First-principles data

bixbyite Al2O3 / BEEF-vdW / density ρ: 3.73 g cm⁻³ / E_hull (compound itself excluded from the hull): 35 meV per atom; vs measured: Al2O3 (phase not stated): density = 4 g/cm³ (300 K)
SrMgSbCl (R-3m), face: (1 1 0) / a search for surface states (r2SCAN+rVV10) / calculated total extent of surface states into the band gap: 0.00 eV / calculated band gap narrowing due to occupied surface states: 0.00 eV / calculated intrusion of empty surface bands into the bulk gap: 0.00 eV
CsZnScTe3 (Cmcm) / r2SCAN / atomic volume: 34.6 A^3/atom
AgIrO3 (Fd-3m) / r2SCAN / maximum local moment m_max: 0.46 Bohr magnetons / μ_0M: 0.00 T / abs((N_↑ − N_↓)/(N_↑ + N_↓)) at E_F: 0.00 % / lowest energy among non-FM spin configurations, referenced to FM: -4 meV per magnetic atom
ThAl4C4 (I4/m) / r2SCAN / density ρ: 5.72 g cm⁻³ / cohesive energy per atom: 5.97 eV/atom
ZnAl2SiN4 (Pmn21) / r2SCAN+rVV10 / shear elastic modulus: 129 GPa / elastic modulus (E): 323 GPa
LaOs2B2 (Fddd) / r2SCAN / E_f: -0.52 eV/atom
MgWN2 (P21/m) / r2SCAN / shear elastic modulus: 144 GPa / elastic modulus (E): 362 GPa
K2ZnSnO3 (P213) / r2SCAN / incompressibility: 32 GPa
CuBe2GaTe4 (I-42m), H interstitial (H_i) / the study of a defect (r2SCAN+rVV10, against HSE06's band edges) / mid-gap defect formation energy in the most favourable chemical-potential limit: 1.76 eV
Ce2N (R-3m) / r2SCAN / density ρ: 6.92 g cm⁻³ / E_hull (compound itself excluded from the hull): 115 meV per atom / cohesive energy per atom: 5.26 eV/atom / density of states at the Fermi level: 1.27 per eV per atom
Y3BO6 (Cmc21), (221) surface / r2SCAN / surface energy σ: 1.10 J/m2
Zr4Sb2O(001) slab (I4/mmm) / r2SCAN / surface energy σ: 1.01 J/m2
Zr2Ge (I4/mcm), O interstitial (O_i) / PBEsol / binding energy E_b of one inserted O atom: 4.27 eV / change in cell volume induced by one extra oxygen atom: 8.7 Å³ / ΔM_tot of the cell on adding one O atom: 0.00 Bohr magnetons
Rb2Zn2BeSe4 (Ibam) / HSE06 / calculated direct gap E_g^dir: 3.35 eV / density ρ: 4.45 g cm⁻³ / E_hull (compound itself excluded from the hull): 8 meV per atom
KBa3ZnTa3N8 (P21/c) / derived from HSE06, and from the study of doping limits (r2SCAN, against HSE06's band edges) / energy difference between the n-type and p-type doping limits: 0.03 eV
Pd5Cd (C2/m) / r2SCAN / E_f: -0.18 eV/atom
pyrochlore Lu2Sn2O7(111) slab / r2SCAN / surface energy σ: 1.30 J/m2
Sr3VO4(AsO4) (R3) / r2SCAN / density ρ: 4.71 g cm⁻³ / E_hull (compound itself excluded from the hull): -1 meV per atom / cohesive energy per atom: 5.57 eV/atom
Ag4Mg8ZnAl3Te16 (P-4m2) / r2SCAN / incompressibility: 41 GPa
La5Ga12 (R-3m) / r2SCAN+rVV10 / density ρ: 6.44 g cm⁻³ / E_hull (compound itself excluded from the hull): 66 meV per atom / cohesive energy per atom: 4.09 eV/atom / density of states at the Fermi level: 0.43 per eV per atom
CaB5O7F3 (Cmc21) / DD-r2SCANH / calculated E_gap: 11.48 eV
FeVSi22O48 (P1) / r2SCAN / E_f: -2.93 eV/atom
Y4Cu2Te3 (P-3m1) / r2SCAN / density ρ: 6.16 g cm⁻³ / E_hull (compound itself excluded from the hull): 22 meV per atom / cohesive energy per atom: 4.57 eV/atom / density of states at the Fermi level: 0.59 per eV per atom
YPd (Pm-3m), (110) surface / r2SCAN / surface energy σ: 1.10 J/m2
HoPaO4 (I41/amd) / HSE06 (remark: 4f levels left out) / calculated E_gap: 4.54 eV
NbCl3 (Amm2) / r2SCAN+rVV10 / atomic volume: 25.0 A^3/atom
SrCuPdAlS4 (I-4) / HSE06 / magnetic moment: 0.00 Bohr magnetons per atom
Li3PSe4 (Pmn21), start: r²SCAN / GW (G0W0@r2SCAN) / calculated E_gap: 3.77 eV
TiSn2O4 (P42/mbc) / HSE06 / calculated E_gap: 1.91 eV; vs measured: band gap = 1.5 eV (powder, surface photovoltage spectroscopy)
ThNiRhAl2 (P4/nmm) / LDA / E_f: -0.75 eV/atom
Sr16PdCr7W8O48 (P-1) / r2SCAN+U / atomic volume: 12.3 A^3/atom